First-principles data

- Mg4ZnS4Se [R3m]: r²SCAN calculated E_g^dir 2.832 eV
- Y2CS [R3m]: r²SCAN electron band mass 0.29 m₀
- MgPdTe [F-43m]: HSE06 (remark: doubtful: it includes the strain energy of another functional's geometry) E_f -0.9 eV/atom
- Pb2CdSn2S5 [R-3m], +0.75% biaxial strain in the (0001) plane: HSE06 calculated E_g^dir 0.670 eV
- CaAl2O4 [P21/m], -2.4% uniaxial deformation along [100]: B1WC calculated E_g^dir 6.634 eV
- VSi2 [Fddd], under biaxial strain of -1.5% in the (100) plane: SevenNet-l3i5 (machine-learned potential) (remark: without LO-TO splitting) highest phonon wavenumber at q = 0 (without LO–TO splitting) 460 cm^-1
- Ca6S5Se [C2/m]: HSE06 calculated E_g^dir 3.974 eV
- CBrN [Pmmn], at 6 GPa: HSE06+D3 calculated E_g^dir 6.179 eV
- In2Ga2SSe3 [Pm], ε_biax = -3% in the (001) plane, all other strains zero: r²SCAN+D4 strain energy 17.14 meV atom⁻¹, mean in-plane normal stress in the tension-positive convention -3.700 GPa
- palmierite-type Sr3V2O8, under biaxial strain of +1.5% in the (10-10) plane: PET-MAD-S 1.6 (machine-learned potential) volume per atom 14 Å^3/atom [observed: unstrained Sr3V2O8 (R-3m): volume = 14.10 Å³/atom (diffraction)]
- RbIrTe2 [P63/mmc]: r²SCAN static relative permittivity 12
- Sr5MgSeS5 [Cm]: r²SCAN volume per atom 26 Å^3/atom
- Sr2Mg3O5 [Immm], +0.8% uniaxial strain along [001]: HISS calculated bandgap 4.2 eV
- Ni2CuSn [I4/mmm]: PET-OMat-S (machine-learned potential) elastic constant C44 78.95 GPa, Poisson's ratio (Voigt–Reuss–Hill average) 0.361, longitudinal wave speed c_L in a polycrystal 4.740 km s⁻¹, polycrystalline shear wave velocity 2.212 km s⁻¹, θ_D^el 313.2 K
- NaSrZnAs [Imm2]: PET-OMat-S (machine-learned potential) volume per atom 26 Å^3/atom
- SnPbZn2SeTe3 [Pm]: HSE06 E_f -0.5 eV/atom
- CoMnO3 [R3]: GGA-PBEsol lowest ω_opt(Γ) (< 0 if imaginary) 235.2 cm^-1
- AgAlSe2 [P-4m2]: evGW0@PBEsol calculated bandgap 1.8 eV [observed: AgAlSe2 (I-42d): band gap = 2.55 eV]
- PtGaAgZn [P4mm]: AM05 (remark: doubtful) average v_F 8.879 10⁵ m/s
- TlCu3O2 [P2]: r²SCAN lowest ω_opt(Γ) (< 0 if imaginary) 21.99 cm^-1
- K3VO4 [I-42m], under biaxial strain of -2% in the (001) plane: LDA volume per atom 18 Å^3/atom [observed: unstrained K3VO4 (I-42m): volume = 17.82 Å³/atom (diffraction)]
- AlRh2Si [P4/mmm]: GGA-PBEsol electronic DOS in a window of about ±0.2 eV centered on the Fermi energy 0.336 states/eV per atom, average v_F 5.745 10⁵ m/s, G_VRH 83.30 GPa, Young's modulus E in the Hill approximation 221.6 GPa, elastic constant C11 401.1 GPa, elastic constant C12 99.72 GPa
- CdHg4Se3Te2 [Imm2]: Stillinger-Weber (force field) volume per atom 30 Å^3/atom
- B20 PdAl: LDA (remark: doubtful) electronic DOS in a window of about ±0.2 eV centered on the Fermi energy 0.242 states/eV per atom